We ran RPBE on tetragonal NaCuO (I4/mmm) and found that its hole mass (harmonic mean over directions) is 3.500 m_e. We ran DFT-PBE on tetragonal ordered ZnTe0.5Se0.5 (P-4m2) (remark: doubtful) and found that its mean electronic relative permittivity is 8.386. When cubic Ce3In (Pm-3m) is calculated with SevenNet-l3i5 (machine-learned potential), the formation energy is -0.2 eV/atom. When Cd4Hg2SSe5 (P3m1) (+1.6% biaxial strain in the (11-20) plane) is calculated with Stillinger-Weber (force field), the energy relative to the unstrained cell is 4.501 meV/atom and the mean in-plane stress, positive in tension is 1.612 GPa. We ran DFT (LDA) on TiCo6Si2Ge4 (P-6m2) and found that its formation energy is -0.5 eV/atom. We ran DFT (r2SCAN) on zircon-type LuVO4 (I41/amd) (under uniaxial strain of +3% in the [001] direction) (remark: without LO-TO splitting) and found that its highest zone-center phonon frequency is 914 cm-1. Measurements on unstrained LuVO4 (I41/amd) find a highest zone-centre phonon of 901 cm⁻¹ (Raman). When orthorhombic ordered Ta1.5Nb0.5O5 (Amm2) (under uniaxial strain of +1.5% in the [100] direction) is calculated with DFT-PBEsol, the calculated band gap is 2.6 eV. We ran DFT-PBEsol on a 2D form of MoS2 (uniaxial Δa/a_0 = +3% at fixed transverse dimensions, with a the shortest lattice vector) and found that its energy relative to the unstrained cell is 9.912 meV/atom and its uniaxial stress, positive in tension is 3.756 N/m. We ran DFT-PBEsol on Hf3ZrO8 (I-42m) (+1% uniaxial strain along [001]) and found that its volume is 11 Å³/atom. When rhombohedral VWCO (R3m) is calculated with DFT-PBE, the formation energy is -0.7 eV/atom. When hexagonal NbB2 (biaxially strained by +2.4% in the (0001) plane) is calculated with DFT-PBEsol, the lowest optical phonon at the zone centre (negative if imaginary) is 415.3 cm⁻¹. We ran PBE+D3(BJ) on monoclinic AlB7N8 (Cm) and found that its lattice constant a is 14.20 Å, its lattice constant b is 2.566 Å, its lattice constant c is 8.843 Å, its density is 2.340 g/cm³, its mean distance to the nearest neighbour is 1.462 Å and its β of the conventional cell is 109.0 °. We ran DFT (r2SCAN) on tetragonal Sr2HfTiO6 (P4/mmm) and found that its lattice constant a is 4.027 Å, its lattice constant c is 7.990 Å, its density is 6.376 g/cm³, its mean distance to the nearest neighbour is 2.138 Å, its shortest distance from Hf to its first shell of neighbours is 2.014 Å and its longest distance from Hf to its first shell of neighbours is 2.074 Å. When tetragonal HgZn2PSb (P4mm) is calculated with DFT-PBE, the lattice constant a is 3.897 Å, the lattice constant c is 8.333 Å, the density is 6.352 g/cm³ and the mean distance to the nearest neighbour is 2.645 Å. When monoclinic Co3ZnF8 (P2/m) (+3% [010] uniaxial strain, lateral dimensions fixed) is calculated with WC, the largest spin moment on one atom is 2.625 μB. We ran vdW-DF-cx on PbCdO2 (Pmma) (remark: doubtful: it relaxed to a cell whose proportions differ from the given one's by over 8%) and found that its lowest optical phonon at the zone centre (negative if imaginary) is 63.01 cm⁻¹. When rhombohedral ordered CdSe0.5Te0.5 (R3m) is calculated with DFT-PBEsol (remark: doubtful: the gap is so narrow that the bands may be crossed or inverted), the calculated band gap is 0.1 eV. When orthorhombic GeTi2O6 (C222) is calculated with SevenNet-l3i5 (machine-learned potential) (remark: without LO-TO splitting), the highest zone-center phonon frequency is 970 cm-1. We ran DFT (r2SCAN) on In2GaAlN4 (Pm) and found that its calculated band gap is 1.0 eV. When Y2S2Te (I41md) is calculated with DFT-PBE (remark: doubtful), the mean electron effective mass is 2.18 m_e. When monoclinic CdMnSe2 (Cm) (biaxially strained by +1.6% in the (010) plane) is calculated with PBEsol0, the net magnetic moment is 0.0 μB/atom. We ran PET-OMAD-S (machine-learned potential) on tetragonal ordered GaTe0.5S0.5 (P4/mmm) and found that its elastic constant C44 is 23.40 GPa, its Poisson's ratio (Hill average) is 0.315, its longitudinal speed of sound in a polycrystal is 4.101 km/s, its transverse speed of sound in a polycrystal is 2.130 km/s and its elastic Debye temperature is 256.1 K. When Al2Cu (P4/mmm) (at 9 GPa) is calculated with DFT-PBE (remark: doubtful: it includes the strain energy of another functional's geometry), the enthalpy relative to the I4/mmm structure is 148.9 meV/atom. When monoclinic InAg7Se4 (C2/m) is calculated with r2SCAN+rVV10 (remark: doubtful: it includes the strain energy of another functional's geometry), the formation energy is 0.0 eV/atom. We ran r2SCAN+rVV10 on cubic PtSi (P213) and found that its calculated band gap is 0.0 eV. Experiment gives PtSi (B31, Pnma) a band gap of 0 eV (a metal, no gap). When orthorhombic ordered Mg0.5Zn0.5O (Pmc21) (under uniaxial strain of -1% in the [100] direction) is calculated with rigid-ion Morse (force field), the volume is 12 Å³/atom. We ran PBE+D3(BJ) on trigonal HfTe2 (P-3m1) and found that its density of states within about 0.2 eV of the Fermi level is 0.295 states/eV per atom, its mean Fermi velocity is 5.129 10⁵ m/s, its shear modulus (Hill average) is 25.39 GPa, its Young's modulus (Hill average) is 60.32 GPa, its elastic constant C11 is 77.56 GPa and its elastic constant C12 is 13.53 GPa. When orthorhombic Cs4PF (Pmn21) (biaxially strained by +1.5% in the (001) plane) is calculated with DFT-PBEsol, the lattice constant a is 5.762 Å, the lattice constant b is 8.805 Å, the lattice constant c is 10.60 Å, the density is 3.591 g/cm³, the mean distance to the nearest neighbour is 3.044 Å and the shortest distance from P to its first shell of neighbours is 3.452 Å. When rhombohedral ScAlO3 (R32) (R32-ordered, unlike-pair fraction 88%) is calculated with MACE-MPA-0 (machine-learned potential), the formation energy is -3.3 eV/atom. We ran DFT-PBE on orthorhombic TlGaSeTe (Fmmm) (under uniaxial strain of +2% in the [100] direction) and found that its hole mass (harmonic mean over directions) is 0.494 m_e, its energy relative to the unstrained cell is 2.225 meV/atom and its uniaxial stress, positive in tension is 1.226 GPa. When TaVS5 (I4mm) is calculated with PET-MAD-S 1.6 (machine-learned potential), the lowest optical phonon at the zone centre (negative if imaginary) is -89.78 cm⁻¹. When GeTeO4 (Cmmm) (at 5 GPa) is calculated with DFT-PBEsol, the mean electron effective mass is 0.80 m_e.